- GeSc2Te4 (space group I-4m2, tetragonal): PBEsol ΔE_f -0.82 eV/atom
- TiIrCoGe (titanium iridium cobalt germanide) (space group I-4m2, tetragonal), (100) surface plane, 3.8 Å film: r2SCAN E_vac − E_F 3.60 eV
- LiBa3Ta2O9 (lithium barium tantalum oxide) (space group P-3m1, trigonal), Zr incorporated on the Ta sublattice, 1 in 6: r2SCAN unit-cell parameter a 5.824 Å, unit-cell parameter c 7.228 Å, avg. dopant–NN distance (6 neighbors) 2.089 Å, per-atom volume change ΔV/V_0 1.012 %
- TiSi2-type RuAl2: r2SCAN0 theoretical max. energy gap near E_F 1.306 eV, theoretical HOMO-LUMO energy gap ΔE_HL 1.306 eV [measured: band gap = 0.3 eV (polycrystal, 95% dense, Arrhenius fit of resistivity above 500 K)]